vdW-DF2 gives ordered Ba1.5Ca0.5LaN2 (Pm) a heat of formation of -1.0 eV/atom. HSE06 gives rhombohedral perovskite lanthanum orthochromite (remark: not the ground state; doubtful: it includes the strain energy of another functional's geometry) a heat of formation of -3.1 eV/atom. Experimentally, LaCrO3 (Pnma) has a formation enthalpy of -1536 kJ/mol (298.15 K, from solid-state cell emf measured at 875-1175 K). PBEsol gives pyrochlore cadmium pyrotantalate a heat of formation of -2.3 eV/atom. PBEsol predicts that Co2Hf3Rh (P4/mmm) has a heat of formation of -0.5 eV/atom. r²SCAN gives Fr4Mg2Se3S (Cm) a heat of formation of -1.4 eV/atom. PBEsol predicts that ordered Cd0.75Hg0.25O (Pmn21) has a heat of formation of -0.8 eV/atom. r²SCAN predicts that Ge2IrMg4Rh (P-6m2) has a heat of formation of -0.5 eV/atom. rev-vdW-DF2 gives Mo2V (I4/mmm) (remark: doubtful: it includes the strain energy of another functional's geometry) a heat of formation of -0.1 eV/atom. r²SCAN predicts that BC3V2W2 (Cm) has a heat of formation of 0.1 eV/atom. r2SCAN+SOC gives PbS2Sn (C2/m) (remark: doubtful: it includes the strain energy of another functional's geometry) a heat of formation of -0.5 eV/atom. optPBE-vdW gives O6PbSr4 (R-3c) a heat of formation of -2.5 eV/atom. optB88-vdW predicts that ordered PdBiTe0.75Se0.25 (R3) has a heat of formation of -0.3 eV/atom. r2SCAN+rVV10 predicts that F12MnTa2 (P-1) has a heat of formation of -3.4 eV/atom. PET-MAD-S 1.6 (machine-learned potential) predicts that GeMg2PtSr (I4mm) has a heat of formation of -0.7 eV/atom. r2SCAN+rVV10 gives CrRu2 (C2/m) a heat of formation of 0.1 eV/atom. LDA predicts that CaPd4In2Sn (R-3m) (remark: doubtful: it includes the strain energy of another functional's geometry) has a heat of formation of -0.6 eV/atom.